Crystal	Symmetry	Case	Functional	Result	expt.
rhombohedral TeO₃	R3̄c, No. 167	(0001) in-plane biaxial strain of -2%	HSE06	calculated min. direct gap 3.117 eV; energy difference ΔE with respect to the unstrained lattice 5.204 meV per atom; mean biaxial stress (tension positive) -3.264 GPa	-
tetragonal InAlP₂	P4̄m2, No. 115	at 2 GPa	r2SCAN	calculated min. direct gap 1.740 eV	In0.5Al0.5P (zincblende random alloy, F-43m): smallest direct gap = 2.6 eV (film, low-temperature optical absorption)